## CaAl$_{2}$O$_{4}$ (P2$_{1}$/m), (001) plane strained biaxially by -1.6%
SevenNet-0 (machine-learned potential) results
lowest ω$_{opt}$(Γ) (< 0 if imaginary): 136.8 cm⁻¹

## ScPt$_{2}$Zn$_{3}$ (P6/mmm)
HSE06 hybrid DFT results
remark: without LO-TO splitting
highest optical phonon frequency at Γ: 291 cm⁻¹

## SnSiSe$_{3}$ (R$\bar{3}$)
MACE-MPA-0 (machine-learned potential) results
elastic constant C$_{44}$: 18.27 GPa
frequency of the highest optical mode at Γ in the computed cell: 280.8 cm⁻¹
ν (Hill average): 0.356
polycrystalline longitudinal elastic wave velocity v$_{l}$: 3.800 km s⁻¹
S-wave velocity of the polycrystalline material: 1.796 km s⁻¹
Debye temperature Θ$_{D}$ from the average sound velocity: 206.0 K

## ZrAgSn (F$\bar{4}$3m)
OFR2 results
average volume per atom: 22.3 Å3/atom

## SrS$_{2}$ (I4/mcm)
DD-PBE0 results
computed band gap E$_{g}$: 2.60 eV
experiment: SrS2 (C2/c): band gap = 2.47 eV (nanostructure, diffuse reflectance)

## MgNbVO$_{2}$F$_{8}$ (Cm), uniaxially strained by +3.6% along [100], zero transverse strain
HSE06+D3(BJ) results
remark: without LO-TO splitting
highest optical phonon frequency at Γ: 1177 cm⁻¹

## SnPb$_{2}$CGe$_{2}$ (I$\bar{4}$m2)
DFT (PBEsol) results
remark: without LO-TO splitting
highest optical phonon frequency at Γ: 406 cm⁻¹

## Cs$_{2}$YbCl$_{4}$ (I4/mmm), 1.5 GPa
HSE06 hybrid DFT results
lattice constant a: 5.340 angstrom
c-axis length: 16.99 angstrom
density: 3.981 g/cc
mean nearest-neighbor separation: 2.874 angstrom
minimum first-shell coordination distance d$_{min}$ of Cl: 2.670 angstrom
longest Cl bond length in the first coordination shell: 2.733 angstrom

## NaInS$_{2}$ (C2)
r2SCAN meta-GGA results
lattice constant a: 6.367 angstrom
b-axis lattice constant: 4.361 angstrom
c-axis length: 6.779 angstrom
density: 3.642 g/cc
mean nearest-neighbor separation: 2.571 angstrom
β (conventional cell): 102.0 deg

## AuIn$_{2}$ (Fm$\bar{3}$m), uniaxial strain ε = +0.75% along [110]
HSE06 hybrid DFT results
average volume per atom: 23.9 Å3/atom
experiment: unstrained AuIn2 (Fm-3m): volume = 22.91 Å³/atom (diffraction)

## La$_{2}$CuZnSi$_{2}$ (P$\bar{6}$m2)
HSE06 hybrid DFT results
mean density of states in a window of roughly ±0.2 eV centred on E$_{F}$: 0.634 states/eV per atom

## Ni$_{2}$PtAu$_{9}$ (C2/m)
HSE06 hybrid DFT results
remark: doubtful
heat of formation: -0.03 eV atom⁻¹

## W$_{3}$SiGe$_{5}$ (C2), +5.4% [001]/[010] shear strain
r2SCAN meta-GGA results
computed band gap E$_{g}$: 0.00 eV

## CaGaAlSe$_{2}$S$_{2}$ (P2$_{1}$), (010) plane strained biaxially by +1.6%
DFT (PBEsol) results
total energy per atom referenced to zero strain: 4.097 meV atom⁻¹
mean in-plane stress (negative in compression): 1.667 GPa

## CrMo$_{4}$ (R$\bar{3}$m)
r2SCAN meta-GGA results
mean density of states in a window of roughly ±0.2 eV centred on E$_{F}$: 0.608 states/eV per atom

## Pd$_{3}$CuNi$_{2}$In$_{6}$ (R$\bar{3}$)
DFT (PBEsol) results
K$_{0}$: 103 GPa